First-principles data

NiMn3As8 (space group P2/m, monoclinic) / DFT-PBE / net magnetic moment μ: 0.2 μB/atom
MnFe3 (space group P4/mmm, tetragonal) / DFT (r2SCAN) / net magnetic moment μ: 2.0 μB/atom
Cd2Cu3Co3N2 (space group P-4m2, tetragonal) / HSE03 / net magnetic moment μ: 0.5 μB/atom
cubic Laves phase Co2Ti / DFT (LDA) / net magnetic moment μ: 0.0 μB/atom
Ba3Ti3O8 (space group C2/m), +2% uniaxial strain along [100] / DFT (r2SCAN) / net magnetic moment μ: 0.1 μB/atom
NiMn2 (space group P4/nmm, tetragonal) / DFT (LDA) / net magnetic moment μ: 0.0 μB/atom
CoAgO2 (space group P4/mmm, tetragonal), under 16 GPa pressure / SCAN (remark: not the ground state) / net magnetic moment μ: 0.7 μB/atom
NiCdO2 (space group R-3m, rhombohedral) / LDA (VWN)+U / net magnetic moment μ: 0.0 μB/atom
Ni2KCs2F9 (space group P6_3/mmc, hexagonal) / DFT (r2SCAN) / net magnetic moment μ: 0.4 μB/atom
hexagonal VBaSe3, +2% isotropic strain within the (0001) plane / DFT-PBE (remark: doubtful: the k-mesh, or the interpolation on it, may be too coarse) / net magnetic moment μ: 0.2 μB/atom
Mn2Y2O7 (space group Fd-3m, cubic), FM ordering / LDA+U / net magnetic moment μ: 0.5 μB/atom [experiment: Mn2Y2O7 (Fd-3m): saturation moment per atom = 0.4818 μB (powder, 5 K, magnetization versus field)]
FeBiLaScO6 (space group R3, rhombohedral), +1.6% isotropic strain within the (0001) plane / mBJ / net magnetic moment μ: 0.5 μB/atom
Fe4ScGd (space group F-43m, cubic), under 6 GPa pressure / DFT-PBEsol (remark: not the ground state) / net magnetic moment μ: 2.0 μB/atom
Fe4TiLaSi4 (space group C2/m, monoclinic) / DFT-PBE (remark: doubtful) / net magnetic moment μ: 0.0 μB/atom
Li2V3O7 (space group Fmmm) / DFT (r2SCAN) / net magnetic moment μ: 0.2 μB/atom
InGd3O6 (space group R-3, rhombohedral) / PBE+U / net magnetic moment μ: 0.0 μB/atom
O'3-NiNaO2 / DFT (r2SCAN) (remark: not the ground state) / net magnetic moment μ: 0.0 μB/atom
Ir2NiCa7O12 (space group R32, rhombohedral) / DFT (r2SCAN) / net magnetic moment μ: 0.0 μB/atom
CoCl2 (space group C2/m, monoclinic) / PBE+D2 (remark: not the ground state) / net magnetic moment μ: 0.0 μB/atom
VRhNaO4 (space group Pnma, orthorhombic) / DFT (r2SCAN) / net magnetic moment μ: 0.0 μB/atom
MoV2NbO6 (space group R3, rhombohedral) / DFT-PBEsol (remark: doubtful) / net magnetic moment μ: 0.3 μB/atom
FeNi3 (space group R-3m, rhombohedral), +3% isotropic strain within the (0001) plane / DFT-PBE / net magnetic moment μ: 1.1 μB/atom [experiment: unstrained Fe0.25Ni0.75 (Pm-3m): saturation moment per atom = 1.22 μB (single crystal, 300 K, atomically ordered, volume magnetization)]
VZr (space group Pm-3m), +2.4% uniaxial strain along [001], other dimensions held / DFT-PBEsol / net magnetic moment μ: 0.0 μB/atom
MnPtTe2 (space group Pmma) / DFT-PBEsol / net magnetic moment μ: 0.8 μB/atom
MgTm (space group Pm-3m, cubic) / PBE+D3+U / net magnetic moment μ: 0.7 μB/atom
Fe (space group Fm-3m) / DFT (r2SCAN) (remark: doubtful) / net magnetic moment μ: 2.8 μB/atom [experiment: Fe (Im-3m): saturation moment per atom = 2.22 μB (magnetization)]
Ni (space group Fm-3m), +1.5% biaxial strain in the (001) plane / WC / net magnetic moment μ: 0.7 μB/atom [experiment: unstrained Ni (Fm-3m): saturation moment per atom = 0.606 μB (at absolute zero)]
VO2 (space group P42/mnm), on the lattice of TaO2 / DFT (r2SCAN) / net magnetic moment μ: 0.3 μB/atom
Mo4Gd2Si3C3 (space group Cmcm, orthorhombic) / PBE+U / net magnetic moment μ: 0.0 μB/atom
RbCuAlN2 (space group P-4m2) / PW91 (remark: doubtful: the run may have ended in a false, metastable or unconverged electronic or spin state) / net magnetic moment μ: 0.0 μB/atom
VFeC (space group P3m1) / PW91 / net magnetic moment μ: 0.4 μB/atom
Ni5Pd4Fe2Mn (space group Pmm2, orthorhombic), +2.4% isotropic strain within the (100) plane / WC / net magnetic moment μ: 1.2 μB/atom